{"compound": "Ni6InSn", "space_group": "P4/mmm", "method": "PBE", "remark": "doubtful", "electronic density of states near the Fermi level (within about 0.2 eV) [states/eV per atom]": 0.917}
{"compound": "trigonal AsBiGaIn", "space_group": "P3m1", "method": "PBE+D3", "remark": "without LO-TO splitting", "top zone-centre optical mode [cm^-1]": 230}
{"compound": "Zn", "space_group": "R-3m", "method": "r2SCAN+D3(BJ)", "computed band gap [eV]": 0.0, "measured": "Zn (P63/mmc): band gap 0 eV (a metal, no gap)"}
{"compound": "PtS2Se2Sn", "system": "isolated sheet, +2.4% biaxial strain in its plane", "method": "PET-OMAD-S (machine-learned potential)", "E_strain [meV per atom]": 11.59, "mean in-plane 2D stress (positive = tensile) [N/m]": 1.922}
{"compound": "monoclinic BeGa2O4", "space_group": "P21/m", "system": "+2.4% biaxial strain in the (001) plane", "method": "PET-OMat-S+D3(BJ) (machine-learned potential)", "remark": "without LO-TO splitting", "top zone-centre optical mode [cm^-1]": 819}
{"compound": "CuPt-ordered GaP0.5As0.5", "space_group": "R3m", "system": "+0.75% biaxial strain in the (0001) plane", "method": "GLLB-SC", "me* [m_e]": 0.08}
{"compound": "3R-copper indium oxide", "system": "+2.25% biaxial strain in the (11-20) plane", "method": "PBEsol", "remark": "without LO-TO splitting", "top zone-centre optical mode [cm^-1]": 617, "measured": "unstrained CuInO2 (3-layer polytype, R-3m): highest zone-centre phonon 678 cm⁻¹ (powder, Raman)"}
{"compound": "monoclinic HfSi5W3", "space_group": "Cm", "method": "optB88-vdW", "electronic density of states near the Fermi level (within about 0.2 eV) [states/eV per atom]": 0.351}